DFT results

Al3P2As (space group P3m1); DFT (PBEsol); volume 21 Å³/atom
Ga₃BP₃Sb (space group No. 156); PET-OMat-S (machine-learned potential); volume 20 Å³/atom
MoAl3 (space group I4/mmm); SevenNet-l3i5 (machine-learned potential); volume 15 Å³/atom; vs expt.: MoAl3 (Cm): volume 15.11 Å³/atom (diffraction)
rutile titanium dioxide (space group No. 136), at 2.5 GPa; MACE-MPA-0 (machine-learned potential); volume 11 Å³/atom; vs expt.: TiO2 (P42/mnm) at ambient pressure: volume 10.40 Å³/atom (diffraction)